Computed values

Nb3HfTiTaSi4 [Pm, monoclinic] was studied in PET-OMat-S (machine-learned potential), where its G_VRH equals 108.6 GPa, its Hill-averaged Young's modulus equals 270.2 GPa, its highest zone-center phonon frequency of the computed cell equals 454.7 cm-1, its mixing enthalpy with respect to P4/m TaTiNb4Si4 and P4/m TaTiHf4Si4 equals 0.037 meV/atom, its isotropic Poisson ratio (VRH) equals 0.244 and its polycrystalline longitudinal sound velocity equals 6.261 km s⁻¹.
Within MACE-MPA-0 (machine-learned potential), InB3P4 [P-4m2] is found to have a G_VRH of 41.51 GPa, a Hill-averaged Young's modulus of 110.3 GPa, an elastic stiffness constant C11 of 188.0 GPa, an elastic stiffness constant C12 of 36.27 GPa, an elastic stiffness constant C13 of 87.95 GPa and an elastic stiffness constant C33 of 174.8 GPa.
ordered CdSe0.25Te0.75 [Cmmm, orthorhombic] was studied in PET-MAD-S 1.6 (machine-learned potential), where its formation energy equals -0.46 eV/atom.
cubic rhenium trioxide was studied in MS1, where its electronic density of states near the Fermi level (within about 0.4 eV) equals 0.217 states/eV per atom.
Mn3LiS4F2 [P-3m1, trigonal] (uniaxial [11-20] strain of +2%) was studied in LDA+U, where its net magnetization equals 1.20 μB/atom.
Within MS0, SnSi2O6 [Ima2, orthorhombic] (remark: doubtful: it includes the strain energy of another functional's geometry) is found to have a formation energy of -2.41 eV/atom.
Ca2SrBaSb2O [I4mm, tetragonal] was studied in PBEsol (remark: without LO-TO splitting), where its maximum zone-center phonon frequency (no LO-TO splitting) equals 294 cm-1.
Within SCAN+rVV10, AgAl3As2Te2 [P-4m2] is found to have an average volume per atom of 26.1 Å³/atom.
Within PBEsol, CdZn2MgCa [I-4m2, tetragonal] is found to have an average volume per atom of 21.2 Å³/atom.
Within PBEsol, Pt3Zn5 [Cmmm] is found to have a formation energy of -0.47 eV/atom.
Within PBEsol, AuNaTe [P6_3mc, hexagonal] is found to have an average volume per atom of 25.9 Å³/atom. In the lab, AuNaTe (P63/mmc) shows a volume of 25.54 Å³/atom (diffraction).
chalcopyrite CuInSe2 [I-42d] was studied in r2SCAN+rVV10 (remark: doubtful: the gap is so narrow that the bands may be crossed or inverted), where its calculated lowest direct band-gap energy E_dir equals 0.037 eV. In the lab, it shows a band gap of 1.04 eV (chalcopyrite).
L21 Co2MnGe (uniaxial [111] strain of +0.8%) was studied in WC, where its net magnetization equals 1.25 μB/atom. In the lab, unstrained Co2MnGe (Fm-3m) shows a saturation moment per atom of 1.267 μB (5 K, SQUID magnetometry).
Ru2HfB2 [I4/mmm, tetragonal] was studied in optB88-vdW, where its electronic density of states near the Fermi level (within about 0.2 eV) equals 0.601 states/eV per atom.
Within PBEsol, gallium vanadate [I-4, tetragonal] (2 GPa) is found to have a lowest optical phonon frequency at Γ (imaginary shown as negative) of 114.7 cm-1.
RhCa2Si [Amm2, orthorhombic] was studied in PET-OMAD-S (machine-learned potential), where its average volume per atom equals 23.2 Å³/atom.
Within PET-OMAD-S (machine-learned potential), TiSi5C6 [R3] is found to have a G_VRH of 129.2 GPa, a Hill-averaged Young's modulus of 319.0 GPa, an elastic stiffness constant C11 of 393.8 GPa, an elastic stiffness constant C12 of 139.9 GPa, an elastic stiffness constant C13 of 93.04 GPa and an elastic stiffness constant C33 of 365.5 GPa.
Within HSE06, W4TaMo [Cmmm, orthorhombic] is found to have an average volume per atom of 16.1 Å³/atom.
Within PET-OMAD-S (machine-learned potential), Ti2Te [P6_3/mmc, hexagonal] (remark: without LO-TO splitting) is found to have a maximum zone-center phonon frequency (no LO-TO splitting) of 331 cm-1.
Mg5S2Se2Te [R3m, rhombohedral] was studied in r2SCAN, where its formation energy equals -1.43 eV/atom.
Ba2MgInZn2Ga4 [C222] (-1.5% biaxial strain in the (001) plane) was studied in HSE06, where its lowest optical phonon frequency at Γ (imaginary shown as negative) equals 58.86 cm-1.
Within rVV10, GaIn3Te2SeS [Cm, monoclinic] ([001]–[010] shear strain: +2.25%) is found to have a strain energy of 1.004 meV/atom and a shear stress component of 0.441 GPa.
TiZr2HfN4 [Pmm2, orthorhombic] was studied in rev-vdW-DF2 (remark: doubtful: it includes the strain energy of another functional's geometry), where its formation energy equals -1.93 eV/atom.
Within AM05, ZrLa3O [Pm-3m, cubic] is found to have an incompressibility of 67 GPa.